DFT results

Compound  Symmetry  Case  Theory  Remark  Result  experiment
monoclinic C<sub>6</sub>H<sub>2</sub>F<sub>4</sub>  P2<sub>1</sub>/c  at 8 GPa  rVV10  -  lowest zone-center optical phonon frequency (negative if imaginary) 68.81 1/cm  -
UFe₃B₂  P6/mmm, No. 191  +1.5% biaxial strain in the (0001) plane  SCAN+rVV10  -  electronic DOS in a window of about ±0.2 eV centered on the Fermi energy 0.570 states/eV per atom; ΔE vs. the undeformed cell 6.843 meV per atom; average in-plane stress (σ<sub>xx</sub> + σ<sub>yy</sub>)/2 (tensile > 0) 8.887 GPa  -
triclinic ordered Mg<sub>0.5</sub>Cd<sub>0.5</sub>GeAs<sub>2</sub>  P1  -  BEEF-vdW  -  calculated band gap 0.28 eV  -
orthorhombic Ni<sub>4</sub>CuAl<sub>3</sub>  Pmmm  -  HSE03  -  electronic DOS in a window of about ±0.2 eV centered on the Fermi energy 0.437 states/eV per atom  -
C49 ZrSi<sub>2</sub>  -  -  r²SCAN  -  a 3.688 Å; unit-cell parameter b 14.87 Å; unit-cell parameter c 3.665 Å; density 4.870 g/cc; ⟨d<sub>NN</sub>⟩ 2.571 Å; shortest Si–neighbor distance in the first coordination shell 2.389 Å  a = 3.697, b = 14.74, c = 3.666 Å (powder, Debye-Scherrer X-ray diffraction, on the paper's own axes), density = 4.87 g/cm³ (orthorhombic)
tetragonal FeCoNi<sub>2</sub>  I4/mmm  (001) biaxial strain, ε = +1.2%  r²SCAN  -  strain component in the direction normal to (001) -1.165 %  -
rhombohedral LaSn<sub>2</sub>BiO<sub>6</sub>  R-3  -  LDA  doubtful: it includes the strain energy of another functional's geometry  formation enthalpy -1.67 eV atom⁻¹  -
orthorhombic AuSi<sub>4</sub>  Ccce  -  LDA  doubtful: the k-mesh, or the interpolation on it, may be too coarse  electronic DOS in a window of about ±0.2 eV centered on the Fermi energy 0.388 states/eV per atom  -
rhombohedral Ta<sub>2</sub>W<sub>3</sub>  R-3m  -1.5% [0001] uniaxial strain  MACE-MPA-0 (machine-learned potential)  -  ΔE vs. the undeformed cell 3.347 meV per atom; applied uniaxial stress (σ > 0 for tension) -4.290 GPa  -
monoclinic Bi<sub>3</sub>SbSeTe<sub>5</sub>  Pm  (001) biaxial strain, ε = +1%  HSE06+D3  -  calculated band gap 0.51 eV  -
rhombohedral Ge<sub>3</sub>Si<sub>6</sub>C  R3m  (0001) biaxial strain, ε = -1%  HLE17  -  electronic DOS in a window of about ±0.2 eV centered on the Fermi energy 0.037 states/eV per atom  -
trigonal NbMo<sub>2</sub>Se<sub>2</sub>Te<sub>4</sub>  P3m1  -  r2SCAN+rVV10  -  formation enthalpy -0.52 eV atom⁻¹  -
cubic double perovskite Ba<sub>2</sub>MgWO<sub>6</sub>  -  -  r²SCAN  -  compression modulus 137 GPa  bulk modulus = 137 GPa (powder, high-pressure equation of state)
rhombohedral K<sub>4</sub>MgAsP  R3m  -  PET-OMat-S (machine-learned potential)  without LO-TO splitting  highest-frequency Γ mode without LO–TO splitting 436 1/cm  -
rhombohedral MnZr<sub>3</sub>O<sub>8</sub>  R-3m  -  r2SCAN+rVV10  doubtful: it includes the strain energy of another functional's geometry  formation enthalpy -3.27 eV atom⁻¹  -
La2Pt3ZnSn4  P-4m2  +1.5% biaxial strain in the (001) plane  r²SCAN  -  calculated band gap 0.00 eV  -
double perovskite Sr<sub>2</sub>AlTaO<sub>6</sub>  Fm-3m  +1% [110] uniaxial strain  SevenNet-l3i5 (machine-learned potential)  -  ΔE vs. the undeformed cell 0.966 meV per atom; applied uniaxial stress (σ > 0 for tension) 2.535 GPa  -
tetragonal Mo<sub>2</sub>RhAl  P4/mmm  in the unit cell of Mo<sub>2</sub>RhCo  r²SCAN  -  electronic DOS in a window of about ±0.2 eV centered on the Fermi energy 0.529 states/eV per atom; mean carrier speed at the Fermi energy 3.254 10⁵ m/s; Voigt–Reuss–Hill shear modulus 121.2 GPa; VRH Young's modulus 323.2 GPa; elastic stiffness coefficient c<sub>11</sub> 599.9 GPa; elastic stiffness coefficient c<sub>12</sub> 127.2 GPa  -
monoclinic Mn<sub>3</sub>Ni<sub>7</sub>  C2/m  -  MEAM (force field)  not the ground state  Voigt–Reuss–Hill shear modulus 68.09 GPa; VRH Young's modulus 180.6 GPa; polycrystalline Poisson's ratio ν (Hill average) 0.326; polycrystalline longitudinal sound velocity 5.601 km/s; aggregate shear-wave velocity V<sub>S</sub> 2.846 km/s; elastic Debye temperature θ<sub>D</sub> 422.3 K  -
orthorhombic RhN<sub>2</sub>  Pnnm  +1.6% [010] uniaxial strain  r2SCAN+rVV10  -  electronic DOS in a window of about ±0.2 eV centered on the Fermi energy 0.519 states/eV per atom  -
cubic YbSe  Pm-3m  -  MS0  -  cell volume per atom 22.7 Å3/atom  YbSe (Fm-3m): volume = 22.67 Å³/atom (diffraction)
WCo2Al3  P4/mmm  -  SevenNet-0 (machine-learned potential)  doubtful: it relaxed to a cell whose proportions differ from the given one's by over 8%  lowest zone-center optical phonon frequency (negative if imaginary) 91.02 1/cm  -
hexagonal CoAgAl<sub>6</sub>  P-6m2  -  MACE-MPA-0 (machine-learned potential)  without LO-TO splitting  highest-frequency Γ mode without LO–TO splitting 391 1/cm  -
monoclinic Ag<sub>3</sub>POS<sub>3</sub>  Cm  -  MACE-MPA-0 (machine-learned potential)  -  formation enthalpy -0.43 eV atom⁻¹  -